GeSi5 [Imm2], +2% uniaxial strain along [001] by PBEsol -> volume 20.6 Å³/atom
caesium platinide (Cs2Pt) [Fm-3m, no. 225] by r²SCAN -> volume 45.1 Å³/atom
mercury(II) sulfide (HgS) [P42/mnm, no. 136] by r²SCAN -> volume 27.3 Å³/atom [measured: HgS (F-43m): volume = 25.05 Å³/atom (diffraction)]
ordered In0.75Ga0.25P [Amm2, no. 38] by r2SCAN+D3(BJ)-ATM -> volume 25.4 Å³/atom
ordered MgS0.2Se0.8 [I4/mmm, no. 139], (001) plane strained biaxially by +1.5% by BEEF-vdW -> volume 20.9 Å³/atom
GaAgSi5 [P4/mmm, no. 123] by HSE06 -> volume 16.8 Å³/atom
discandium trisulfide (Sc2S3) [R-3, no. 148], at 1.5 GPa by SCAN+rVV10 -> volume 21.1 Å³/atom
PtZrS3Te [P3m1, no. 156] by rVV10 -> volume 23.2 Å³/atom
Si [Ia-3], +1% biaxial strain in the (111) plane by MS1 -> volume 18.6 Å³/atom [measured: unstrained Si (Ia-3): volume = 18.26 Å³/atom (diffraction)]
AlAu2MgCa [F222, no. 22] by MS1 -> volume 21.2 Å³/atom
InZnCoZr [F-43m, no. 216] by PBEsol -> volume 15.8 Å³/atom
AlGa4N4As [R3m, no. 160] by PET-OMAD-S (machine-learned potential) -> volume 13.0 Å³/atom
TiCs2Se3 [Cmcm, no. 63], (010) plane strained biaxially by -2% by PET-MAD-S 1.6 (machine-learned potential) -> volume 34.3 Å³/atom
Li2H4O2BrI [Pmm2, no. 25] by MACE-MPA-0 (machine-learned potential) -> volume 14.9 Å³/atom
ordered CaHf0.5Zr0.5Sb2 [P2/m, no. 10] by PET-OMat-S (machine-learned potential) -> volume 28.2 Å³/atom
AlCuBe2Te4 [I-42m, no. 121] by LDA -> volume 23.9 Å³/atom